Calculated properties

## Sc2Sb2Se3Te3 (No. 8)
r2SCAN+rVV10 results
remark: doubtful: it includes the strain energy of another functional's geometry
E_form: -0.88 eV/atom

## Ag3Cu3Al2 (No. 25)
RPBE results
mean density of states in a window of roughly ±0.2 eV centred on E_F: 0.315 states/eV per atom

## MgPb3O4 (No. 107)
HSEsol results
calculated direct band gap: 3.150 eV

## Gd4IrSn (No. 216)
PBE+U results
net spin moment: 4.98 μB per atom

## YAgOTe (No. 156)
DFT (PBE) results
mean density of states in a window of roughly ±0.2 eV centred on E_F: 0.291 states/eV per atom
average band velocity magnitude at E_F: 2.886 10⁵ m/s

## HfPtS4 (No. 10), uniaxial [001] strain of -0.8%
PBE+D3(BJ) results
d_max from Pt to its first coordination shell: 2.441 Å
⟨ε_⊥⟩: 0.182 %

## C15 CaPd2 (Fd-3m)
DFT (PBE) results
average volume per atom: 19.3 Å³ per atom

## HfNiGe2Si2 (No. 5)
DFT (PBEsol) results
average volume per atom: 15.2 Å³ per atom

## LaRu2Ge2 (No. 139), using the LaMn2Ge2 cell parameters
AM05 results
calculated band gap: 0.00 eV

## WNbVSi6 (No. 3), uniaxial [001] strain of -1.6%
SevenNet-l3i5 (machine-learned potential) results
total energy per atom referenced to zero strain: 2.129 meV per atom
σ_uniaxial (tensile > 0): -3.131 GPa

## B2 MgSc (Pm-3m), -1% uniaxial strain along [110]
DFT (r2SCAN) results
calculated band gap: 0.00 eV

## InLiO (P4/mmm), +1.5% biaxial strain in the (001) plane, other dimensions held
DFT (LDA) results
remark: without LO-TO splitting
highest phonon wavenumber at q = 0 (without LO–TO splitting): 381 cm-1

## ZrCrN2 (P4/mmm)
DFT (PBEsol) results
remark: doubtful: it includes the strain energy of another functional's geometry
E_form: -1.17 eV/atom

## TiN (Fm-3m), on the lattice of VN
DFT (PBE) results
mean density of states in a window of roughly ±0.2 eV centred on E_F: 0.367 states/eV per atom
average band velocity magnitude at E_F: 7.853 10⁵ m/s

## In2Al2As2SbP (No. 1), P1 ordered phase, 67% dissimilar pairs
DFT (PBE) results
ΔE relative to the Pm configuration: -7.157 meV per atom

## calcium difluoride (No. 225), under biaxial strain of -1% in the (001) plane
GW (G0W0 from LDA) results
calculated direct band gap: 11.38 eV
measured: unstrained CaF2 (fluorite, Fm-3m): smallest direct gap = 11.7 eV (single crystal, Γ15-Γ1 interband transition, above exciton peak, reflection spectra)

## rock-salt LaS (Fm-3m)
DFT (PBE) results
average volume per atom: 25.4 Å³ per atom
measured: volume = 24.24 Å³/atom (diffraction)

## Ga7AlN8 (No. 8)
GFN1-xTB (tight binding) results
average volume per atom: 12.9 Å³ per atom

## chromium disulfide (No. 227), starting from the R-3m structure
hybrid DFT (HSE06) results
calculated band gap: 0.00 eV

## InGaSe2 (No. 187), under biaxial strain of -1.6% in the (0001) plane
r2SCAN+D3(BJ) results
electron effective mass: 0.14 mₑ

## MnFe (No. 123), using the MnGa cell parameters
r2SCAN+rVV10 results
mean density of states in a window of roughly ±0.2 eV centred on E_F: 0.742 states/eV per atom
average band velocity magnitude at E_F: 4.330 10⁵ m/s
spin polarisation near the Fermi level: -56.37 %
maximum site-projected spin moment: 3.615 Bohr magnetons

## MnAlSn (No. 129)
SevenNet-l3i5 (machine-learned potential) results
lowest optical phonon frequency at Γ (imaginary shown as negative): 99.04 cm-1

## beta-brass (CuZn) (No. 221)
DFT (PBEsol) results
remark: without LO-TO splitting
highest phonon wavenumber at q = 0 (without LO–TO splitting): 210 cm-1

## Zr2Co2PSb (No. 160)
SevenNet-l3i5 (machine-learned potential) results
average volume per atom: 17.7 Å³ per atom